Calculated properties

Within PBE+D3(BJ), a (11-20) slab of Cs2SnF6 (space group No. 164) (6.3 Å thick film) is found to have an ionization energy of 7.38 eV.

A two-dimensional crystal of 2H-WTe2 (space group No. 194) (1-layer-thick film) was studied in rSCAN, where its ionization energy equals 4.86 eV.

A (11-20) slab of w-BN (7.6 Å thick film) was studied in DFT (PBEsol), where its ionization energy equals 6.67 eV.

A (110) slab of chalcopyrite AgGaS2 (space group No. 122) (4.0 Å thick film) was studied in PBE+D3(BJ), where its ionization energy equals 6.31 eV.

Within WC, a (001) slab of KNaSe (space group No. 62) (8.8 Å thick film) is found to have an ionization energy of 3.33 eV.

Within PBE0@PBE, a (010) slab of ZrS2 (space group No. 14) (9.5 Å thick film) is found to have an ionization energy of 4.96 eV. Experimentally, ZrS2 (P-3m1) has an ionisation energy of 6.9 eV (single crystal, (001) face, photoemission threshold).

Within DFT (PBE), a (010) slab of ordered GaAs0.5Sb0.5 (space group No. 26) (7.3 Å thick film) is found to have an ionization energy of 4.46 eV.

Within PBE+D3, a (11-20) slab of α-LiAlO2 (8.4 Å thick film) is found to have an ionization energy of 5.80 eV.